{"formula": "ferberite (ferrous tungstate)", "sg": "P2/c", "case": "+2% strain along [001], no Poisson relaxation", "xc": "PET-OMat-S (machine-learned potential)", "strain energy Es [meV per atom]": 3.496, "σ (uniaxial, tension positive) [GPa]": 4.647}
{"formula": "Sc2Ga2SbN5", "sg": "I-4m2", "xc": "PBEsol", "formation energy [eV atom⁻¹]": -0.64}
{"formula": "ScAg4", "sg": "I4/m", "case": "at 4 GPa", "xc": "PBEsol", "relative volume change [%]": -3.229}
{"formula": "AuIn", "sg": "Pm-3m", "xc": "PBEsol", "remark": "doubtful", "Fermi-surface average of vF [10⁵ m/s]": 10.01}
{"formula": "Na2SiO3 (disodium metasilicate)", "sg": "Cmc2_1", "case": "+2.4% (010) biaxial strain", "xc": "PBEsol+D3", "volume per atom [Å3/atom]": 12.9, "experiment": "unstrained Na2SiO3 (Cmc21): volume 12.58 Å³/atom (diffraction)"}
{"formula": "ZrPtSi", "sg": "Pnma", "xc": "PET-MAD-S 1.6 (machine-learned potential)", "remark": "without LO-TO splitting", "highest-frequency Γ mode without LO–TO splitting [cm⁻¹]": 366}
{"formula": "In2GaAs3", "sg": "I-4m2", "xc": "PET-OMat-S (machine-learned potential)", "Voigt–Reuss–Hill shear modulus [GPa]": 27.54, "Young's modulus (Voigt–Reuss–Hill average) [GPa]": 70.14, "C11 [GPa]": 93.78, "C12 [GPa]": 22.24, "C13 [GPa]": 39.00, "C33 [GPa]": 75.87}
{"formula": "ScInN2", "sg": "P4/mmm", "xc": "PBE", "C33 [GPa]": 275.5, "C44 [GPa]": 125.6, "Voigt-Reuss-Hill Poisson ratio ν_VRH": 0.240, "speed of sound (longitudinal, polycrystalline) [km/s]": 7.184, "transverse sound velocity vt of the polycrystalline aggregate [km/s]": 4.200, "Debye temperature ΘD from the average sound velocity [K]": 600.1}
{"formula": "HfTiO4", "sg": "I41md", "xc": "HSE06", "calculated band gap Eg [eV]": 3.89, "experiment": "HfTiO4 (orthorhombic, Pbcn): optical gap 3.42 eV (nanostructure, nanocrystalline sputtered film, allowed indirect transition, optical transmission)"}
{"formula": "SnSi2", "sg": "Fm-3m", "xc": "PET-OMat-S (machine-learned potential)", "formation energy [eV atom⁻¹]": 0.74}
{"formula": "PdAuSn8", "sg": "C222", "case": "+1.6% (010) biaxial strain", "xc": "PET-MAD-S 1.6 (machine-learned potential)", "volume per atom [Å3/atom]": 25.2}
{"formula": "Pb2ZrTiO6", "sg": "Amm2", "case": "+2% uniaxial strain along [010]", "xc": "PBE", "strain energy Es [meV per atom]": 2.209, "σ (uniaxial, tension positive) [GPa]": 2.450}
{"formula": "FePtSb", "sg": "P-62m", "case": "at 6 GPa", "xc": "MACE-MPA-0 (machine-learned potential)", "volume per atom [Å3/atom]": 16.4}
{"formula": "Ge3HfO8", "sg": "Immm", "case": "+1.5% strain applied along the [010] axis", "xc": "GLLB-SC", "average electron effective mass [m₀]": 0.32}
{"formula": "CoAl7", "sg": "P-6m2", "xc": "PET-OMat-S (machine-learned potential)", "volume per atom [Å3/atom]": 15.4}
{"formula": "KScZr2O6", "sg": "Amm2", "case": "at 8 GPa", "xc": "PBEsol", "length of lattice vector a [angstrom]": 8.107, "lattice parameter b [angstrom]": 5.602, "c-axis length [angstrom]": 5.811, "mass density [g/cc]": 4.562, "mean nearest-neighbor separation [angstrom]": 2.066, "d_min(K–first shell) [angstrom]": 2.803}
{"formula": "RbTaO3 (rubidium tantalate)", "sg": "Amm2", "xc": "r2SCAN", "average electron effective mass [m₀]": 0.49}
{"formula": "Al4As3P", "sg": "P-43m", "xc": "GFN1-xTB (tight binding)", "Voigt–Reuss–Hill shear modulus [GPa]": 30.47, "Young's modulus (Voigt–Reuss–Hill average) [GPa]": 79.69, "C11 [GPa]": 95.30, "C12 [GPa]": 56.06, "C44 [GPa]": 40.92, "Voigt-Reuss-Hill Poisson ratio ν_VRH": 0.308}
{"formula": "Be2AsI", "sg": "P3m1", "xc": "PBE+D3(BJ)", "B0 [GPa]": 38}
{"formula": "GaAl4P5", "sg": "Imm2", "case": "lattice fixed to that of GaAl4As5", "xc": "PBE0@PBE", "calculated minimum direct band gap [eV]": 3.123}
{"formula": "Ag2TaNbO6", "sg": "R3", "xc": "PBE", "mass density [g/cc]": 6.930, "mean nearest-neighbor separation [angstrom]": 2.028, "length of lattice vector a [angstrom]": 5.393, "c-axis length [angstrom]": 16.71, "⟨d⟩ from the Ag site to its 6 NNs [angstrom]": 2.549}
{"formula": "TlAlF4 (thallium tetrafluoroaluminate)", "sg": "P4/mmm", "case": "+1.5% strain applied along the [001] axis", "xc": "HSE06@PBE", "calculated minimum direct band gap [eV]": 5.465}
{"formula": "MgSnO2", "sg": "Pmm2", "case": "lattice fixed to that of CdSnO2", "xc": "LDA", "calculated band gap Eg [eV]": 1.54}
{"formula": "SnPb", "sg": "Fm-3m", "case": "on the lattice of SnSb", "xc": "PBEsol", "density of states N(E) averaged over approximately EF ± 0.2 eV [states/eV per atom]": 0.548, "C11 [GPa]": 144.8, "C12 [GPa]": 23.55, "C44 [GPa]": -0.98}